Computed values

Calculations on Cs2Pb2O5 in C2/m with DFT (r2SCAN) yield a cell volume per atom of 22 Å^3/atom. Calculations on MnNiP in Pnma with DFT-PBE yield a cell volume per atom of 11 Å^3/atom. Measurements on CdF2 (Fm-3m) find a volume of 13.03 Å³/atom (diffraction). Calculations on CdF2 in P-3m1 with r²SCAN+rVV10 yield a cell volume per atom of 14 Å^3/atom. With DFT (r2SCAN), we obtain for LiMg2OsH5 in I4mm a cell volume per atom of 9 Å^3/atom. With DFT (r2SCAN), we obtain for Ca5N6 in C2/m a cell volume per atom of 15 Å^3/atom. Calculations on LaBeSi in P63/mmc with DFT (r2SCAN) yield a cell volume per atom of 21 Å^3/atom. Calculations on Rb2TiVF6 in C2/m with hybrid DFT (HSE06) yield a cell volume per atom of 18 Å^3/atom. With DFT (r2SCAN), we obtain for KFe2P4 in I4/mmm a cell volume per atom of 17 Å^3/atom. With DFT (r2SCAN), we obtain for NaLuSe2 in R-3m a cell volume per atom of 25 Å^3/atom. Calculations on CeIrPb in P-62m with DFT (r2SCAN) yield a cell volume per atom of 23 Å^3/atom. Calculations on K2SrCdSb2 in Pmc21 with DFT (r2SCAN) yield a cell volume per atom of 34 Å^3/atom. With DFT-PBE, we obtain for RbNbF6 in R-3m a cell volume per atom of 19 Å^3/atom. With DFT (LDA), we obtain for KHgBi in P-6m2 a cell volume per atom of 35 Å^3/atom. Calculations on CsCuTh(CN2)3 in P63 with r²SCANh yield a cell volume per atom of 17 Å^3/atom. Calculations on Tl2Cu2SiSe4 in C2 with r²SCAN+rVV10 yield a cell volume per atom of 23 Å^3/atom. Calculations on ScIBr in P63mc with r²SCAN+rVV10 yield a cell volume per atom of 29 Å^3/atom.